First-principles data

gray arsenic [R3̄m] by r²SCAN+D3(BJ) -> V/N 21.6 Å3/atom [measured: volume 21.30 Å³/atom (4 K, diffraction)]
Ni-Au-Ag-Pb compound Ni₂AuAgPb₄ [P2/m] by DFT (r2SCAN) -> bulk modulus 76 GPa
As3 Sb1 Se6 [P2₁/m], +1.6% axial strain in the [100] direction by r²SCAN+D3(BJ) -> V/N 25.6 Å3/atom
Hf6Sb2As [P-62m] by rev-vdW-DF2 -> computed band-gap energy 0.00 eV
Al2 Cu1 I1 S3 [Cm], +1.5% axial strain in the [100] direction by hybrid DFT (HSE06) -> computed band-gap energy 2.80 eV
H1 La1 S1 [P6̄m2] by MACE-MPA-0 (machine-learned potential) (remark: without LO-TO splitting) -> highest Γ-point phonon frequency 1014 cm^-1
Be1 Se2 Te4 Zn5 [P3m1] by hybrid DFT (HSE06) -> electron effective mass m* 0.16 m_e
Ta2Ni12AlGa [I4/mmm] by DFT-PBEsol -> D(E) averaged from about 0.4 eV below to about 0.4 eV above EF 0.380 states/eV per atom
C7H5N3S6 [P-1] by M06-2X -> computed band-gap energy 3.71 eV
Ge5 Si1 Sn6 [P3m1] by DFT-PBEsol -> ΔHf 0.11 eV per atom
C2 N2 S2 Se1 [Pnma], +1.2% (001) biaxial strain by MACE-MPA-0+D3(BJ) (machine-learned potential) -> energy difference ΔE with respect to the unstrained lattice 0.469 meV per atom, average in-plane normal stress (+ tensile, − compressive) 0.321 GPa
Hf3FeIr2 [P4/mmm], +2.4% biaxial strain in the (001) plane, other dimensions held by DFT (r2SCAN) -> spin polarization near the Fermi level 7.31 %, maximum local spin moment 1.882 μ_B, energy difference ΔE with respect to the unstrained lattice 25.15 meV per atom, average in-plane normal stress (+ tensile, − compressive) 9.350 GPa
Y3Al [Pm-3m] by PBEsol+U -> D(E) averaged from about 0.4 eV below to about 0.4 eV above EF 1.082 states/eV per atom
B1 Cd1 H5 [C2/c] by DFT-PBEsol -> hole effective mass mh* harmonically averaged over directions 0.803 m_e
C₂₈H₂₆Pb₂ [P1̄] by SevenNet-0+D3(BJ) (machine-learned potential) -> bulk modulus 10 GPa
indium selenide bromide [P3m1] by HSE06+D3 -> computed minimum vertical band gap 2.639 eV
Mg1 Na2 S3 Se1 Zr1 [C2/m], C2/m configuration, 50% heteroatomic pairs by DFT-PBEsol -> electron effective mass m* 0.53 m_e
potassium thallium iodide (KTlI₂) [R3̄m], at a pressure of 4 GPa by PET-OMat-S (machine-learned potential) -> V/N 37.5 Å3/atom
TiGa7 [Fm-3m] by HSEsol -> V/N 16.2 Å3/atom
V-Ir compound VIr [P4/mmm], at the lattice parameters of VCu by mTASK -> D(E) averaged from about 0.2 eV below to about 0.2 eV above EF 0.997 states/eV per atom, mean Fermi velocity ⟨vF⟩ 5.573 10⁵ m/s
sodium indium chloride (Na₃InCl₆) [R3̄] by WC -> ΔHf -1.63 eV per atom
Ge2BiO3 [C2/m] by r²SCAN+rVV10 -> unit-cell parameter a 10.26 Å, length of lattice vector b 8.168 Å, lattice parameter c 5.493 Å, crystal density 6.622 g cm⁻³, average nearest-neighbor distance ⟨dNN⟩ 1.960 Å, conventional unit cell angle β 118.8 degrees
Ta2W9Mo [P-3m1], +1.6% biaxial strain in the (11-20) plane by EAM (force field) -> V/N 16.5 Å3/atom
NiBr3 [R-3c] by PBEsol+DMFT -> largest long-lived d-shell local moment in the paramagnetic state 0.294 μ_B, maximum instantaneous local moment of a d shell 1.145 μ_B, quasiparticle mass renormalization 1.342